Formula, Space group, Method, Remark, Theoretical energy gap [eV], experiment
tetragonal KLaSe₄, P4/nbm, HSE06 hybrid DFT, -, 1.57, -
triclinic C₂₄H₃₂Cl₄N₈O₂Pt, P1̄, HSE06 hybrid DFT, -, 2.86, -
trigonal CrTeS, P3m1, HSE06 hybrid DFT, -, 0.00, -
tetragonal Ca₅Ag₃, I4/mcm, r2SCAN meta-GGA, -, 0.00, -
orthorhombic MgSn₃Br₈, C222, HSE06 hybrid DFT, -, 1.78, -
monoclinic Sr₂InPuO₆, P2₁/c, r2SCAN meta-GGA, -, 1.20, -
SnV3S6, P63/mcm, HSE06 hybrid DFT, -, 0.51, -
delta-Tm2S3, P21/m, HSE06 hybrid DFT, 4f levels left out, 2.30, Tm2S3 (cubic): band gap = 2.43 eV
monoclinic (NH₄)₂PaF₇, P2₁/c, HSE06 hybrid DFT, -, 6.31, -
Sr3AgBiO6, R-3c, HSE06 hybrid DFT, -, 2.59, -
AsP, C2/m, HSE06 hybrid DFT, -, 0.00, "AsP (alloy, Cmce): band gap = 0.23 eV (FTIR absorption)"
rhombohedral CsCoRu₂O₈, R3̄, HSE06 hybrid DFT, -, 0.00, -
monoclinic Na₄U₃TiN₈, C2, HSE06 hybrid DFT, -, 2.39, -
Fe3O4F2, C2/m, HSE06 hybrid DFT, -, 1.27, -
triclinic Y₄NiCr₃O₁₂, P1̄, r2SCAN+U, -, 0.22, -
monoclinic C₃H₆N₂O₄, P2₁/c, r2SCAN+rVV10, -, 4.14, -